Within r2SCAN+D3(BJ), C$_{10}$H$_{8}$I$_{2}$N$_{2}$Pt (C2/c) (remark: doubtful) is found to have a m$_{h}$* (harmonic average over directions) of 3.060 m₀.

ScCsSe2 (R-3m) was studied in PBEsol, where its K$_{0}$ equals 42 GPa.

NaCuCdS2 (P3m1) (at 4.5 GPa) was studied in HSE06, where its calculated electronic band gap equals 1.5 eV.

Within HSE06, Ru4Rh2NiAl7 (C2/m) is found to have a V/N of 13 A^3/atom.

BaIn$_{3}$Mg (I$\bar{4}$m2) (pressure: 1 GPa) was studied in r2SCAN, where its V/N equals 29 A^3/atom.

Cs2KTiF6 (Fm-3m) (ε_biax = -1.5% in the (111) plane) was studied in PBEsol, where its V/N equals 18 A^3/atom. As measured, unstrained Cs2KTiF6 (Fm-3m) has a volume of 18.93 Å³/atom (diffraction).

GeS$_{3}$Sn (P$\bar{3}$1m) was studied in r2SCAN+rVV10, where its enthalpy of formation equals -0.4 eV atom⁻¹.

Within LDA, Ba2LaRuO6 (R-3) (+1% uniaxial strain along [0001]) is found to have a total magnetic moment per atom of 0.3 μ_B/atom.

Au$_{4}$Ni$_{3}$ (I4/mmm) (FM ordering) was studied in PBEsol, where its total magnetic moment per atom equals 0.1 μ_B/atom.

GeS$_{4}$Sc$_{2}$ (Cccm) was studied in PBEsol (remark: doubtful: it relaxed to a cell whose proportions differ from the given one's by over 8%), where its m$_{h}$* (harmonic average over directions) equals 0.382 m₀ and its total-energy difference E − E(ordered I$\bar{4}$m2) equals 11.33 meV atom⁻¹.

Al$_{4}$Ni$_{2}$PtW (R3m) (uniaxially strained by +0.75% along [11$\bar{2}$0]) was studied in LDA, where its calculated electronic band gap equals 0.0 eV.

Fe$_{6}$Ga$_{2}$N (Fm$\bar{3}$m) was studied in r2SCAN, where its V/N equals 12 A^3/atom.

BGaIn$_{2}$P$_{4}$ (I$\bar{4}$2m) was studied in HSE06, where its calculated electronic band gap equals 1.6 eV.

Ge2Te2Se (Cmc21) was studied in vdW-DF2, where its DOS within ~0.2 eV of E$_{F}$ equals 0.463 states/eV per atom.

C$_{13}$H$_{11}$Br$_{2}$N$_{2}$Sb (Cm) (under biaxial strain of +0.8% in the (001) plane) was studied in PBEsol (remark: doubtful), where its electron effective mass m* equals 3.48 m₀.

Br$_{2}$CoH$_{4}$O$_{2}$ (C2/m) was studied in PBEsol+SOC (remark: doubtful: the cells may differ in a second way, such as a distortion that only some of them made, so their differences needn't come from the stated change), where its calculated electronic band gap equals 0.3 eV.

CuAgIrBr6 (R3) (+2.4% biaxial strain in the (0001) plane) was studied in rVV10, where its V/N equals 26 A^3/atom.

Within LDA, HgMg2S2Te (P3m1) is found to have an enthalpy of formation of -0.9 eV atom⁻¹.

Within rev-vdW-DF2, Cl$_{3}$In (Immm) (pressure: 2 GPa) is found to have a V/N of 24 A^3/atom.

Al2InGa5As7Sb (Pm) (-0.5% uniaxial strain along [001]) was studied in r2SCAN, where its strain-induced change in total energy equals 0.237 meV atom⁻¹ and its axial stress under uniaxial loading (tensile positive) equals -0.593 GPa.

As$_{3}$Ga$_{4}$N (Pm$\bar{3}$m) was studied in r2SCAN, where its cell length a equals 5.129 Å, its calculated density equals 6.371 g/cm^3 and its average nearest-neighbour interatomic distance equals 2.564 Å.

Within PET-OMat-S (machine-learned potential), CrIr$_{10}$V (Imm2) is found to have a Voigt–Reuss–Hill shear modulus of 158.3 GPa, a VRH-averaged elastic modulus E of 409.1 GPa, a Voigt-Reuss-Hill Poisson ratio ν$_{VRH}$ of 0.292, a longitudinal sound velocity v$_{l}$ (polycrystalline) of 5.220 km s⁻¹, a polycrystalline transverse sound velocity of 2.827 km s⁻¹ and a Debye temperature from elastic constants of 388.3 K.

Within PET-OMat-S (machine-learned potential), Sn3Ge2SiN8 (R3m) is found to have an enthalpy of formation of 0.1 eV atom⁻¹.

Ag$_{3}$CuTi$_{4}$Zr$_{4}$ (I4mm) was studied in r2SCAN, where its cell length a equals 4.917 Å, its lattice parameter c equals 18.56 Å, its calculated density equals 6.985 g/cm^3 and its average nearest-neighbour interatomic distance equals 2.823 Å.

Within PBEsol, NiV$_{2}$ (I4/mmm) (remark: doubtful: the cell is unstable against strain in DFT) is found to have a c$_{11}$ of 233.7 GPa, a c$_{12}$ of 249.5 GPa, a c$_{13}$ of 164.0 GPa, a c$_{33}$ of 293.1 GPa and a c$_{44}$ of 51.17 GPa.

Within HSE06, Ga$_{2}$PSb (Pmc2$_{1}$) is found to have a V/N of 24 A^3/atom.

SSe$_{5}$Ti$_{2}$V (P3m1) (applied [11$\bar{2}$0]–[1$\bar{1}$00] shear of +3%) was studied in rev-vdW-DF2, where its total magnetic moment per atom equals 0.1 μ_B/atom.

Within PET-MAD-S 1.6 (machine-learned potential), InSc$_{2}$Se (R3m) is found to have an enthalpy of formation of -1.1 eV atom⁻¹.

Within rev-vdW-DF2, Al$_{3}$IrNb$_{2}$ (P6$_{3}$/mmc) (remark: doubtful: it includes the strain energy of another functional's geometry) is found to have an enthalpy of formation of -0.6 eV atom⁻¹.

HgSSn (Cmcm) (pressure: 2 GPa) was studied in r2SCAN+rVV10, where its distance from mercury to the furthest atom in its first coordination sphere equals 2.908 Å and its volume strain ε$_{V}$ equals -6.563 %.

Within PBEsol, Ag$_{7}$Ga (Fmmm) is found to have a lowest zone-centre optic mode frequency (negative when imaginary) of 57.54 cm-1.

Within WC, AgAlMg$_{3}$PtY$_{3}$ (P$\bar{6}$) (remark: doubtful) is found to have a DOS within ~0.2 eV of E$_{F}$ of 0.784 states/eV per atom.